PbFBr (space group #129)
functional: SevenNet-l3i5 (machine-learned potential)
cell volume per atom: 25.1 Å3/atom
experiment: volume 22.10 Å³/atom (diffraction)